1. Ag₃AsS₃Te (space group No. 160): PET-MAD-S 1.6 (machine-learned potential) (remark: doubtful: it relaxed to a cell whose proportions differ from the given one's by over 8%; without LO-TO splitting) maximum zone-center phonon frequency (no LO-TO splitting) 401 1/cm
2. Zn₂MgO₃ (space group No. 119), +2% (110) biaxial strain: DFT (PBEsol) (remark: without LO-TO splitting) maximum zone-center phonon frequency (no LO-TO splitting) 580 1/cm
3. gadolinium stannate (Gd₂Sn₂O₇) (space group No. 12): CHGNet 0.3.0 (machine-learned potential) (remark: without LO-TO splitting) maximum zone-center phonon frequency (no LO-TO splitting) 719 1/cm; vs experimental value: Gd2Sn2O7 (Fd-3m): highest zone-centre phonon 741 cm⁻¹ (Raman)
4. Ba4NiAsO8 (space group Cmmm): SevenNet-0 (machine-learned potential) (remark: without LO-TO splitting) maximum zone-center phonon frequency (no LO-TO splitting) 615 1/cm
5. C₅H₁₀CdN₄O₄S₂ (space group No. 19), external pressure of 4 GPa: r2SCAN+D3(BJ) (remark: without LO-TO splitting) maximum zone-center phonon frequency (no LO-TO splitting) 3572 1/cm
6. Tl₂GaFe₃ (space group No. 123): MACE-MPA-0 (machine-learned potential) (remark: without LO-TO splitting) maximum zone-center phonon frequency (no LO-TO splitting) 202 1/cm
7. alpha-niobium dioxide, external pressure of 3 GPa: PET-MAD-S 1.6 (machine-learned potential) (remark: without LO-TO splitting) maximum zone-center phonon frequency (no LO-TO splitting) 756 1/cm
8. CaClI (space group C2/m): PBEsol+D3(BJ) (remark: without LO-TO splitting) maximum zone-center phonon frequency (no LO-TO splitting) 253 1/cm
9. MnAu5Ag2 (space group I4/mmm): DFT (PBEsol) (remark: without LO-TO splitting) maximum zone-center phonon frequency (no LO-TO splitting) 174 1/cm
10. SnAu₆Sr₂ (space group No. 12): PET-OMat-S (machine-learned potential) (remark: without LO-TO splitting) maximum zone-center phonon frequency (no LO-TO splitting) 155 1/cm
11. ZnCd₂Se₂Te (space group No. 119): AM05 (remark: without LO-TO splitting) maximum zone-center phonon frequency (no LO-TO splitting) 201 1/cm
12. Pd₂Co₃Ru₂ (space group No. 12): MACE-MPA-0 (machine-learned potential) (remark: without LO-TO splitting) maximum zone-center phonon frequency (no LO-TO splitting) 195 1/cm
13. SnLa₄Mg₃ (space group No. 166): MACE-MPA-0 (machine-learned potential) (remark: without LO-TO splitting) maximum zone-center phonon frequency (no LO-TO splitting) 187 1/cm
14. HgZn3SeTe3 (space group Amm2): Stillinger-Weber (force field) (remark: without LO-TO splitting) maximum zone-center phonon frequency (no LO-TO splitting) 298 1/cm
15. Sb₂S₂Se (space group No. 166): PET-OMat-S+D3(BJ) (machine-learned potential) (remark: without LO-TO splitting) maximum zone-center phonon frequency (no LO-TO splitting) 278 1/cm
16. TaCoCu2Al4 (space group P4/mmm): MACE-MPA-0 (machine-learned potential) (remark: doubtful: it relaxed to a cell whose proportions differ from the given one's by over 8%; without LO-TO splitting) maximum zone-center phonon frequency (no LO-TO splitting) 322 1/cm
17. PdCaO₃ (space group No. 186): PET-OMAD-S (machine-learned potential) (remark: without LO-TO splitting) maximum zone-center phonon frequency (no LO-TO splitting) 655 1/cm
18. TiRuIr2 (space group P4/mmm): DFT (PBEsol) (remark: without LO-TO splitting) maximum zone-center phonon frequency (no LO-TO splitting) 228 1/cm
19. Pb2Sn2SSe3 (space group P4mm): r2SCAN meta-GGA (remark: without LO-TO splitting) maximum zone-center phonon frequency (no LO-TO splitting) 195 1/cm
20. Al₄CuCo₂ (space group No. 166): MACE-MPA-0 (machine-learned potential) (remark: without LO-TO splitting) maximum zone-center phonon frequency (no LO-TO splitting) 336 1/cm
21. AuBSe2 (space group I-42d): r2SCAN meta-GGA (remark: without LO-TO splitting) maximum zone-center phonon frequency (no LO-TO splitting) 556 1/cm
22. Ag₂SbOF₅ (space group No. 44): DFT (PBEsol) (remark: without LO-TO splitting) maximum zone-center phonon frequency (no LO-TO splitting) 728 1/cm
23. L12 TiPd3 (space group Pm-3m), -1.2% biaxial strain in the (111) plane: r2SCAN meta-GGA (remark: without LO-TO splitting) maximum zone-center phonon frequency (no LO-TO splitting) 232 1/cm
24. C₆H₄BClF₃PO₂ (space group No. 15): r2SCAN+D3(BJ)-ATM (remark: without LO-TO splitting) maximum zone-center phonon frequency (no LO-TO splitting) 3588 1/cm
25. Hg₃Pb₂Te₅ (space group No. 119): DFT (PBEsol) (remark: without LO-TO splitting) maximum zone-center phonon frequency (no LO-TO splitting) 129 1/cm
26. Ag₄PtSc₅ (space group No. 123): DFT (PBEsol) (remark: without LO-TO splitting) maximum zone-center phonon frequency (no LO-TO splitting) 263 1/cm
27. Ag₂V₃TiSc₆ (space group No. 107): MACE-MPA-0 (machine-learned potential) (remark: not the ground state; without LO-TO splitting) maximum zone-center phonon frequency (no LO-TO splitting) 209 1/cm
28. ScYLi₂Te₄ (space group No. 10): SevenNet-0 (machine-learned potential) (remark: without LO-TO splitting) maximum zone-center phonon frequency (no LO-TO splitting) 228 1/cm
29. Ni₂BaGe (space group No. 194): SevenNet-l3i5 (machine-learned potential) (remark: without LO-TO splitting) maximum zone-center phonon frequency (no LO-TO splitting) 238 1/cm
30. Bi₂Zn₂Ba (space group No. 164): BEEF-vdW (remark: without LO-TO splitting) maximum zone-center phonon frequency (no LO-TO splitting) 122 1/cm
31. Rb3K2LiAs2 (space group R-3m): PET-OMat-S+D3(BJ) (machine-learned potential) (remark: without LO-TO splitting) maximum zone-center phonon frequency (no LO-TO splitting) 485 1/cm
32. Ga₂IrNb₅ (space group No. 139): DFT (PBEsol) (remark: without LO-TO splitting) maximum zone-center phonon frequency (no LO-TO splitting) 246 1/cm